DFT results

Crystal, Space group, Case, Method, Remark, Theoretical lowest direct bandgap [eV], lab value
Hf2SSe3, C2/m, "sheet, 2 layers", HSE06@PBE, -, 1.385, "bulk Hf2SSe3 (alloy, P-3m1): band gap = 1.35 eV (300 K, optical absorption edge)"
Hf1 O2, -, "thin film exposing the (100) face, about 9 Å thick", hybrid DFT (HSE06), -, 4.605, -
Al1 As3 Ga3 P1, Cm, "(010) facet, 6.0 Å film", HSE06@PBE, -, 1.139, -
GeBi2Te4, R3m, "sheet, 2 layers", rSCAN, doubtful: the gap is so narrow that the bands may be crossed or inverted, 0.047, bulk GeBi2Te4 (R-3m): band gap = 0.18 eV
ordered Mg0.5Zn0.5O, P4/mmm, -, DFT (r2SCAN), -, 3.662, "Mg0.5Zn0.5O (alloy, P63mc): band gap = 4.5 eV (film)"
HfSSe, P3m1, "sheet, 4 layers", hybrid DFT (HSE06), -, 2.298, -
WSeTe, Pm, "sheet, 1 layer", HSE06@PBE, -, 1.716, -
Ca1 I2, Pnnm, "(001) facet, 13.7 Å film", DFT (PBEsol), -, 3.576, -
TiGeO4, Cmmm, -, RPBE, -, 1.356, -
Cl2 Sr1, -, "thin film exposing the (010) face, about 13 Å thick, with I for the outermost Cl", hybrid DFT (HSE06), -, 4.937, -
Cd1 Mg1 S1 Te1, P3m1, -, PBEsol+D3(BJ), -, 0.550, -
As1 B6 N3 P2, P31m, -, DFT (PBE), -, 0.308, -
ordered K0.5Na0.5H, P4/mmm, "(110) facet, 15.4 Å film", hybrid DFT (HSE06), -, 3.939, -
Ba1 F6 Sn1, R-3, -, HSEsol, -, 7.205, -
Ca1 Li1 N1, Pnma, "(010) facet, 7.3 Å film", DFT (PBEsol), -, 0.911, -
Ba1 F2 I2 Sr1, P21/m, "(010) facet, 4.6 Å film", HSE06@PBE, -, 5.468, -
Y4InN5, Immm, -, HSE06@PBE, -, 2.027, -
CuPt-ordered Ga0.5Al0.5As, R3m, -, HSE06@PBE, -, 1.340, -
matlockite-type BaFCl, -, -, DFT (PBE), -, 5.453, -
S1 Se1 Sn1, Cm, -, PBE+D3(BJ), -, 0.862, -
Cs2 O1, R-3m, "(11-20) facet, 4.3 Å film", DFT (LDA), -, 0.839, "bulk Cs2 O1 (R-3m): smallest direct gap = 2.2 eV (powder, 4.2 K, optical absorption)"
ordered CdSe0.5Te0.5, P3m1, "(11-20) facet, 6.8 Å film", HSE06@PBE, -, 2.311, -
Bi1 La1 O1 Te2, P4/nmm, -, DFT (PBEsol), -, 0.772, -
1T-SnSe2, -, "2D sheet, 1 layer", HSE06@PBE, -, 1.777, "bulk SnSe2 (CdI2 type, P-3m1): smallest direct gap = 1.62 eV (single crystal, 300 K, forbidden direct transitions, optical absorption edge)"